formula & space group & case & theory & result & experimental value \\
\hline
rutile-type RuO₂ & - & -1.2% equibiaxial strain in (001) & PBEsol & volume 10.1 Å³ per atom & unstrained RuO2 (P42/mnm): volume = 10.46 Å³/atom (diffraction) \\
HfGeSiN₄ & Pm, no. 6 & - & PBE & calculated band gap 2.23 eV & - \\